Task: estimate the r²SCAN result for sodium indium oxide (NaInO₂) (R3m, #160).
Answer: theoretical minimum vertical band gap 2.546 eV
Measurements on NaInO2 (R-3m) find a band gap of 3.9 eV (powder).

Task: estimate the r²SCAN result for SnCa₂GeSe₄ (P2/m, #10) (-0.75% equibiaxial strain in (001)).
Answer: volume 25.7 A^3/atom

Q: What does PBEsol give for potassium lutetium sulfide (KLuS₂) (P3̄m1, #164)?
A: The volume is 24.3 A^3/atom.
In experiments on KLuS2 (R-3m), the volume is 24.61 Å³/atom (301 K, diffraction).

Task: estimate the AM05 result for C15 TiCo2 (Fd-3m).
Answer: theoretical Eg 0.00 eV

Task: estimate the HSE06 result for rubidium zinc antimonide (RbZnSb) (P6₃/mmc, #194) (with the lattice vectors of KZnSb).
Answer: theoretical Eg 1.45 eV

Task: estimate the HSE06 result for cesium rubidium silver phosphide (Cs₃RbAg₂P₂) (Pm, #6).
Answer: incompressibility 18 GPa

Q: What does r2SCAN+D3(BJ) give for double perovskite MoMgBa₂O₆?
A: The enthalpy of formation is -2.95 eV per atom.

Q: What does PBEsol give for aluminum nitride (AlN) (P4₂/mnm, #136) (+2% equibiaxial strain in (110))?
A: The lowest q = 0 optical phonon frequency ν_opt (minus sign if imaginary) is 148.9 cm-1, the κl,avg (300 K) is 186.3 W/m-K, the κL perpendicular to c at room temperature is 161.5 W/m-K, the phonon thermal conductivity along the c-axis at room temperature is 235.8 W/m-K and the orientation-averaged phonon thermal conductivity at room temperature for isotopically pure material is 186.4 W/m-K.
Measurements on unstrained AlN (2H, P63mc) find a thermal conductivity of 2.85 W/(cm K). Measurements on unstrained AlN (P63mc) find a thermal conductivity of 260 W/(m K) (ceramic, >99.8% purity) and a thermal conductivity of 170 W/(m K) (manufacturer's data).